DFT results

When a substitutional Li impurity at the Pb site in lead dioxide (PbO2) (Pnma, no. 62) (1 in 8) is calculated with optB88-vdW, the electronic DOS in a window of about ±0.4 eV centered on the Fermi energy is 0.842 states/eV per atom.

We ran r²SCAN on Tl5BiSe4(010) (C2/m, no. 12) (8.6 Å film) and found that its conduction band minimum below the vacuum level is 3.5 eV.

We ran r²SCAN on a substitutional Mg impurity at the P site in silver thiophosphate (Ag3PS4) (Pmn21, no. 31) (1 in 4) and found that its lattice parameter a is 7.706 angstrom, its cell length b is 6.787 angstrom, its cell parameter along the c axis is 6.667 angstrom, its mean dopant-site bond length (CN = 4) is 2.404 angstrom and its change in cell volume per atom is 1.520 %.

We ran BEEF-vdW on MgRuRhSi(110) (F-43m, no. 216) (12.6 Å film) (remark: doubtful: it includes the strain energy of another functional's geometry) and found that its surface energy is 1.8 J m⁻².

When Zn12SiGe5O24 (P1) is calculated with rigid-ion Morse (force field) (remark: doubtful: the cell isn't fully relaxed), the transverse acoustic velocity vT in polycrystalline form is 2.649 km s⁻¹ and the Debye temperature ΘD from the average sound velocity is 377.9 K.

When a substitutional Se impurity at the I site in K2TeI4 (I4/mmm, no. 139) (1 in 16) is calculated with HSE06, the lattice parameter a is 8.359 angstrom, the cell parameter along the c axis is 9.180 angstrom, the d_avg (doped site to nearest atom) is 2.440 angstrom and the change in cell volume per atom is -0.664 %.

We ran HSE06 on a substitutional F impurity at the O site (site 2 of 4) in JBW zeolite silica (1 in 24) and found that its total spin moment per cell is 1 μB.

We ran PBEsol on CaMg2Zn9 (C2/m, no. 12) (remark: doubtful: it relaxed to a cell whose proportions differ from the given one's by over 8%) and found that its volume per atom is 16 Å³ per atom.

We ran HSE06 on lanthanum phosphate (LaPO4) (P21/c, no. 14) and found that its calculated largest spacing between adjacent energy levels near the Fermi level is 7.453 eV and its calculated gap between the highest occupied and lowest unoccupied levels is 7.453 eV. In experiments on LaPO4 (P21/c), the optical gap is 8.0 eV (host exciton creation energy near 10 K).

When a neutral Ta-site vacancy (8-fold site) in Ta3W2 (I4/mmm, no. 139) (25-atom cell) is calculated with r²SCAN, the mean outward displacement of first-shell atoms from the defect site is -0.066 angstrom and the largest displacement of a host atom is 0.067 angstrom.

When CuMnBiSe3(010) (P21/m, no. 11) (3.9 Å film) is calculated with r²SCAN (remark: not the ground state), the net spin moment is 0.8 μB per atom.

We ran HSE06 on Sr5Zn6 (Cmmm, no. 65) and found that its electronic DOS in a window of about ±0.4 eV centered on the Fermi energy is 0.710 states/eV per atom.

We ran r²SCAN on a substitutional Cs impurity at the Ba site (12-fold site) in Ba3SrNb2O9 (P-3m1, no. 164) (1 in 9) and found that its lattice parameter a is 6.042 angstrom, its cell parameter along the c axis is 7.432 angstrom, its mean dopant-site bond length (CN = 12) is 3.124 angstrom and its change in cell volume per atom is -0.022 %.

We ran PBEsol on HgZn2S3 (R3m, no. 160) and found that its wavenumber of the lowest-lying optical phonon at the Brillouin zone centre (negative if imaginary) is 32.90 cm⁻¹.

When Pd8Ga2Ge (Immm, no. 71) is calculated with PBEsol, the wavenumber of the lowest-lying optical phonon at the Brillouin zone centre (negative if imaginary) is 76.55 cm⁻¹.

When a 2D sheet of GeBiSbTe4 (Pm, no. 6) (1 layer) is calculated with LDA, the calculated Eg is 0.3 eV. Experimentally, bulk GeBiSbTe4 (trigonal, R-3m) has a band gap of 0.2 eV.

We ran HSE06 on Sn substituting for Bi in Mg2YBiO6 (R3) (1 in 4) and found that its calculated largest spacing between adjacent energy levels near the Fermi level is 2.733 eV, its calculated gap between the highest occupied and lowest unoccupied levels is 0.335 eV, its total spin moment per cell is 1 μB and its maximum local spin moment is 0.259 μB.

When BaAlGa3O7 (P63) is calculated with HSE06, the calculated Eg is 5.2 eV.

We ran r2SCAN+SOC on neutral antisite Al on the Ag sublattice in TiAgAl2 (I-4m2, no. 119) (36-atom cell) and found that its electronic DOS in a window of about ±0.4 eV centered on the Fermi energy is 0.722 states/eV per atom.

We ran HSE06 on Cs2VCl4Br2(101) (I4/mmm, no. 139) (11.9 Å film) and found that its net spin moment is 0.1 μB per atom.

When a substitutional Nb impurity at the Ti site in TiRhZn (P-3m1, no. 164) (1 in 12) is calculated with r2SCAN+D3(BJ)-ATM, the electronic DOS in a window of about ±0.4 eV centered on the Fermi energy is 0.541 states/eV per atom.

When a neutral Mg-site vacancy (next to 6 Ag and 8 Mg) in Mg4Ag3 (R-3, no. 148) (28-atom cell, Ag-rich) is calculated with OFR2 (remark: doubtful: it includes the strain energy of another functional's geometry), the E_form is 0.1 eV.

When TaSi2C3 (Cm, no. 8) is calculated with r²SCAN, the lattice parameter a is 12.03 angstrom, the cell length b is 3.177 angstrom and the cell parameter along the c axis is 7.660 angstrom.

We ran PBEsol on Sn2MnTe4 (C2/m, no. 12) and found that its bulk modulus B is 37 GPa.